Simulation summary

intermetallic V$_4$Cr (space group R$\bar{3}$m, no. 166), pressure: 12 GPa by rev-vdW-DF2 -> D(E) averaged from about 0.2 eV below to about 0.2 eV above E$_F$ 1.308 states/eV per atom
Mn3ZnC (space group Pm-3m), -1.2% biaxial strain in the (110) plane by MS-B86bl -> D(E) averaged from about 0.2 eV below to about 0.2 eV above E$_F$ 0.494 states/eV per atom, spin polarisation of the electronic states near the Fermi level -1.42 %, maximum site-projected spin moment 3.223 μB, strain energy E$_s$ 3.639 meV per atom, average in-plane normal stress (+ tensile, − compressive) -3.192 GPa; vs observed: unstrained Mn3ZnC (Pm-3m): ordered moment = 1.3 μB (powder, for Mn, 295 K, neutron diffraction)